SiGeO<sub>4</sub> (#14) by PBE → atomic volume 8.9 Å³/atom
InGaAsSb (#156) by LDA → atomic volume 27.6 Å³/atom
Ti<sub>2</sub>SiGe (#187) by PBEsol → atomic volume 16.9 Å³/atom
BaSrPt2Sb6 (Amm2) by MACE-MPA-0 (machine-learned potential) → atomic volume 28.3 Å³/atom
SnSiO4 (C2) by SevenNet-0 (machine-learned potential) → atomic volume 18.4 Å³/atom
niobium carbide (#216) by SevenNet-0 (machine-learned potential) → atomic volume 14.4 Å³/atom; vs measured: NbC (Fm-3m): volume = 11.16 Å³/atom (diffraction)
Be<sub>2</sub>TeSe (#115) by r²SCAN → atomic volume 19.9 Å³/atom
BaPb3 (Pm-3m) by PBE+D3(BJ) → atomic volume 33.5 Å³/atom
GaIn<sub>2</sub>PAs<sub>2</sub> (#119) by PBE → atomic volume 26.6 Å³/atom
TaWGe<sub>4</sub> (#65) by MACE-MPA-0 (machine-learned potential) → atomic volume 15.9 Å³/atom
W<sub>4</sub>Ag (#69) by PET-OMat-S (machine-learned potential) → atomic volume 16.4 Å³/atom
CdMnO<sub>2</sub> (#8) by PET-OMat-S (machine-learned potential) → atomic volume 15.6 Å³/atom
L10 CoPt (P4/mmm) by MEAM (force field) → atomic volume 13.5 Å³/atom; vs measured: volume = 13.34 Å³/atom (diffraction)
Sc<sub>2</sub>Ge<sub>2</sub>Se<sub>5</sub> (#164) by rev-vdW-DF2 → atomic volume 23.5 Å³/atom
body-centered cubic nickel by PET-OMat-S (machine-learned potential) → atomic volume 10.8 Å³/atom; vs measured: Ni (Fm-3m): volume = 10.94 Å³/atom (diffraction)
Nb2Cd3SbP3 (R3m) by PBEsol → atomic volume 22.8 Å³/atom
Ni<sub>4</sub>TiSi<sub>3</sub> (#146) by PBEsol → atomic volume 11.7 Å³/atom
HgZnSeSO<sub>8</sub> (#6) by PBEsol → atomic volume 12.5 Å³/atom
InBP2 (P-4m2) by PBE → atomic volume 18.1 Å³/atom
In2AlAsSb2 (P3m1) by PET-MAD-S 1.6+D3(BJ) (machine-learned potential) → atomic volume 30.3 Å³/atom
MnVO4 (Cmcm) by MACE-MPA-0 (machine-learned potential) (remark: doubtful: it relaxed to a cell whose proportions differ from the given one's by over 8%) → atomic volume 12.9 Å³/atom
theta-Al2O3 (C2/m) by MACE-MPA-0 (machine-learned potential) → atomic volume 9.7 Å³/atom; vs measured: volume = 9.37 Å³/atom (diffraction)
Al<sub>2</sub>PAs (#26) by GFN1-xTB (tight binding) → atomic volume 21.4 Å³/atom
GeSb<sub>2</sub>Se<sub>4</sub> (#160) by rev-vdW-DF2 → atomic volume 25.9 Å³/atom